α-PbO2-type SnO2
functional: r2SCAN0
computed band-gap energy: 4.41 eV
expt.: SnO2 (Pbcn): band gap 3.74 eV (film, optical transmission)

trigonal WCrInScO8 [P3m1, #156]
functional: r2SCAN meta-GGA
heat of formation: -2.27 eV/atom

trigonal IrNaRb2Cl6 [P-3m1, #164], (11-20) face, 10.5 Å slab
functional: r2SCAN meta-GGA
IP: 5.62 eV

Sc2BiS [R-3m], As substituting for Bi, 1 in 7
functional: r2SCAN+rVV10+SOC
density of states within about 0.4 eV of the Fermi energy: 0.471 states/eV per atom

Ga7P6As [R3m], neutral Cu interstitial, 42-atom cell, from the pure elements
functional: r2SCAN meta-GGA
E_form: 2.39 eV

hexagonal Al3FeTi2 [P63/mmc, #194]
functional: rMS-RPBEl
remark: doubtful: it includes the strain energy of another functional's geometry
heat of formation: -0.34 eV/atom

Rb2NaRuF6 [Fm-3m], (110) surface, 12.0 Å film
functional: HSE06 hybrid DFT
largest local spin magnetic moment μ_spin: 0.736 μ_B

trigonal TaZrHfS6 [P312, #149], two-dimensional crystal, 2L
functional: rev-vdW-DF2
workfunction: 5.45 eV

tetragonal Au2RhSc [I4/mmm, #139]
functional: SevenNet-0 (machine-learned potential)
remark: doubtful: it relaxed to a cell whose proportions differ from the given one's by over 8%
mean atomic volume: 17.1 A^3/atom

MgPbSSe [P-6m2], (11-20) surface, 8.0 Å film
functional: HSE06 hybrid DFT
computed direct band gap: 2.326 eV

orthorhombic Pt6Ge3Si [Amm2, #38], (010) face, 5.2 Å slab
functional: PET-OMat-S (machine-learned potential)
γ_surf: 1.02 J/m²

orthorhombic In3Rh3Nb3LiNa2 [Imm2, #44]
functional: BLYP
remark: doubtful: it includes the strain energy of another functional's geometry
excess enthalpy over a mechanical mixture of F-43m LiNbRhIn and F-43m NaNbRhIn: 3.857 meV atom⁻¹

tetragonal Ni4CaGe6 [I-42m, #121], (001) face, 13.1 Å slab
functional: BLYP
remark: doubtful: it includes the strain energy of another functional's geometry
γ_surf: 0.04 J/m²

β-NaFeO2-type MgSiN2, substitutional Be impurity at the Mg site (Be_Mg), site fraction 1/8
functional: r2SCAN+rVV10
remark: doubtful: the cell isn't fully relaxed
substitution energy: 0.59 eV

cubic perovskite NiKF3, neutral vacancy on the Ni sublattice (V_Ni), cell size N_atoms = 40
functional: DFT (PBEsol)
remark: doubtful
total spin magnetic moment of the cell: 0.191 μ_B
largest local spin magnetic moment μ_spin: 1.494 μ_B

trigonal Cu4AgNi [P-3m1, #164]
functional: r2SCAN meta-GGA
density of states within about 0.2 eV of the Fermi energy: 0.416 states/eV per atom
spin polarisation in the vicinity of the Fermi level: -21.87 %
largest local spin magnetic moment μ_spin: 0.403 μ_B